DFT results

At the PBE level, SrCuSb [#216] shows a lowest Γ-point phonon frequency excluding acoustic modes (imaginary reported as negative) of 107.5 1/cm.
According to PET-OMat-S (machine-learned potential), VSi [#216] has a formation energy from the elements of 0.99 eV per atom.
According to rSCAN, LaRhGe3 [#107] has an electronic density of states near the Fermi level (within about 0.2 eV) of 0.307 states/eV per atom.
According to PBE, SnSi5 [#10] has a volume of 22.6 A^3/atom.
According to PBEsol, VZrCN [#123] (remark: doubtful) has a formation energy from the elements of -0.91 eV per atom.
At the PBEsol level, Li2TaNbO6 [#148] shows a cell length a of 5.162 Å, a c of 13.72 Å, a density of 6.037 g/cm³ and a mean NN distance of 1.982 Å.
At the PBE level, gold [#225] shows a B_0 of 146 GPa. Measurements on Au (Fm-3m) find a bulk modulus of 173 GPa.
At the PBEsol level, Pb3HfTi2O9 [#25] shows a lowest Γ-point phonon frequency excluding acoustic modes (imaginary reported as negative) of 40.73 1/cm.
At the r2SCAN level, CdMg4O5 [I-4m2] shows a formation energy from the elements of -2.54 eV per atom.
According to PBE0@PBE, zincblende gallium monoarsenide (ε_biax = -3% in the (001) plane, all other strains zero) has a calculated direct gap E_g,dir of 1.904 eV. When unstrained GaAs (F-43m) is measured, the band gap is 1.4 eV (300 K).
At the EAM (force field) level, ZrWCu6 [Pmm2] shows a volume of 13.1 A^3/atom.
According to LDA, cubic boron nitride has a calculated direct gap E_g,dir of 8.717 eV. In experiments on BN (hexagonal (layered), P63/mmc), the smallest direct gap is 6.42 eV (film, 300 K, photocurrent excitation spectroscopy).